First-principles data

Cr8Co in I4/mmm (+2.4% uniaxial strain along [100]) was studied in SevenNet-l3i5 (machine-learned potential), where its energy difference ΔE with respect to the unstrained lattice equals 2.441 meV/atom and its uniaxial stress (tension positive) equals 2.746 GPa.
Within DFT-r2SCAN, Al₅Cu₃ in C2/m (at 8 GPa) is found to have a mean density of states in a window of roughly ±0.2 eV centred on EF of 0.303 states/eV per atom.
MnPt in P4/mmm was studied in DFT-PBEsol, where its maximum site-projected spin moment equals 3.499 μ_B. In experiments on it, the ordered moment is 4.3 μB (powder, for Mn, 295 K, neutron diffraction).
AsAuMg in P6₃/mmc (on the lattice of MgAuP) was studied in DFT-r2SCAN, where its average nearest-neighbor distance ⟨dNN⟩ equals 2.608 Å and its mean bond length between the As site and its 3 nearest neighbours equals 2.406 Å.